Computed values

wurtzite BP, +1.5% biaxial strain in the (11-20) plane | DD-r²SCANH | computed energy gap: 1.7 eV; vs experiment: unstrained BP (F-43m): band gap = 2.0 eV (298 K)
B2PSb [R3m], at 4 GPa | DFT-r2SCAN | average volume per atom: 14 Å^3/atom
MgRh3Sr2 [R-3m] | BEEF-vdW | average volume per atom: 21 Å^3/atom
BeTe [F-43m], -1% uniaxial strain along [001] | LDA+SOC | computed energy gap: 1.5 eV; vs experiment: unstrained BeTe (zinc blende, F-43m): band gap = 2.8 eV (300 K, indirect, optical reflection)
ordered Hg0.25Zn0.75S [R3m] | PET-OMat-S (machine-learned potential) | orientation-averaged phonon thermal conductivity at 300 K: 2.937 W/m·K | basal-plane (⊥ c) lattice thermal conductivity at T = 300 K: 3.657 W/m·K | c-axis lattice thermal conductivity at 300 K: 1.497 W/m·K | lattice thermal conductivity (κxx + κyy + κzz)/3 at 300 K with one isotope per element: 3.006 W/m·K
Se2Te2TiW [P-6m2] | vdW-DF-cx (remark: doubtful: it includes the strain energy of another functional's geometry) | ΔHf: -0.5 eV per atom
VTi2SiC4 [P3m1] | MACE-MPA-0 (machine-learned potential) | bulk modulus K: 153 GPa
CdIn2O6Si [R3], +2.25% biaxial strain in the (0001) plane, other dimensions held | DFT-PBEsol | computed minimum direct band gap: 1.304 eV
CdSTe4Zn4 [I-4] | DFT-HSE06 | ρ_calc: 5.433 g/cc | mean distance to the closest neighbouring atom: 2.541 angstrom | a-axis lattice constant: 9.600 angstrom | c-axis length: 6.079 angstrom | avg. NN distance at the Cd site (4 neighbors): 2.805 angstrom
AuBiS2 [R-3m] | DFT-r2SCAN | average volume per atom: 29 Å^3/atom
Fe2MnNZn [P4/mmm], -1% biaxial strain in the (110) plane | vdW-DF-C09 | density of states within about 0.2 eV of the Fermi energy: 1.171 states/eV per atom | spin polarisation near the Fermi level: -15.88 % | largest atomic spin magnetic moment: 2.345 Bohr magnetons
CdHg3S2Te2 [R3m] | r²SCAN+rVV10 | ΔHf: -0.3 eV per atom
β-Cu3Ti | DFT-PBEsol (remark: without LO-TO splitting) | highest phonon wavenumber at q = 0 (without LO–TO splitting): 278 cm^-1
Rh2O3(II)-type In2O3, -1.5% uniaxial strain along [010] | GW (G0W0 from PBE) | computed minimum direct band gap: 1.953 eV; vs experiment: unstrained In2O3 (cubic, Ia-3): band gap = 2.8 eV
SnGe5C2 [R3m], -1.5% biaxial strain in the (0001) plane | DFT-PBEsol | density of states within about 0.2 eV of the Fermi energy: 0.109 states/eV per atom | strain energy: 4.737 meV/atom | mean in-plane stress σ∥ (positive = tensile): -2.813 GPa
TiSSe [P3m1] | rVV10 | lowest q = 0 optical phonon frequency ν_opt (minus sign if imaginary): 25.53 cm^-1
Cu2Ga2SSe3 [C2] | MS-B86bl | computed energy gap: 0.4 eV; vs experiment: CuGaS0.5Se1.5 (alloy, I-42d): band gap = 1.87 eV (experimental value quoted from Samanta)
FePt2Sc [C2/m] | DFT-r2SCAN | average volume per atom: 15 Å^3/atom
O5Ta2 [Cmmm], +3.6% biaxial strain in the (100) plane | DFT-PBEsol | average volume per atom: 14 Å^3/atom; vs experiment: unstrained O5Ta2 (Pmmm): volume = 12.73 Å³/atom (diffraction)
Ba2GaPd3 [Pmm2], on the lattice of Ba2Au3Ga | DFT-PBEsol | computed energy gap: 0.0 eV
NiPZr2 [Amm2] | DFT-r2SCAN | ΔHf: -1.1 eV per atom
CdSb2Sr2 [Cmc2_1] | DFT (LDA) (remark: doubtful: it includes the strain energy of another functional's geometry) | ΔHf: -0.9 eV per atom
As2GaIn2P [Cm] | DFT-HSE06 | computed minimum direct band gap: 0.888 eV | direction-averaged hole mass mh (harmonic mean): 0.125 m₀
AlN4Sc2Y [Pmmm] | DFT-PBEsol | average volume per atom: 11 Å^3/atom